Crystal; Space group; System; Theory; Remark; Result; experiment
VMn; Pm-3m; +5.4% shear strain between [001] and [110]; WC; -; "Fermi velocity averaged over the Fermi surface 4.913 10⁵ m/s; strain energy per atom 10.58 meV per atom; τ_shear 5.280 GPa"; -
1T-PtSe₂; -; -; LDA; doubtful; Fermi velocity averaged over the Fermi surface 4.925 10⁵ m/s; -
GaSi2; P-3m1; -; r2SCAN; -; Fermi velocity averaged over the Fermi surface 13.21 10⁵ m/s; -
Cu3Ni; I4/mmm; -1% uniaxial strain along [100]; PBEsol; -; "Fermi velocity averaged over the Fermi surface 5.578 10⁵ m/s; strain energy per atom 0.385 meV per atom; σ (uniaxial, tension positive) -1.000 GPa"; -
trigonal SnPb₃; P3m1; pressurized to 1 GPa; LDA; -; Fermi velocity averaged over the Fermi surface 4.444 10⁵ m/s; -
L12 AuCu₃; Pm3̄m; -; LDA; doubtful; Fermi velocity averaged over the Fermi surface 8.653 10⁵ m/s; -
rhombohedral LiHg; R3̄m; -; r2SCAN; doubtful; Fermi velocity averaged over the Fermi surface 11.31 10⁵ m/s; -
cubic NbN; -; -; LDA; -; "Fermi velocity averaged over the Fermi surface 9.102 10⁵ m/s; G_VRH 143.1 GPa; VRH-averaged elastic modulus E 377.3 GPa; elastic tensor component C11 740.5 GPa; elastic tensor component C12 148.7 GPa; elastic tensor component C44 83.84 GPa"; shear modulus 165 GPa (Voigt average of elastic constants measured by neutron scattering), Young's modulus 360 GPa (cubic, 298 K), C11 608 GPa (295 K, neutron scattering), C12 134 GPa (295 K, neutron scattering), C44 117 GPa (295 K, neutron scattering)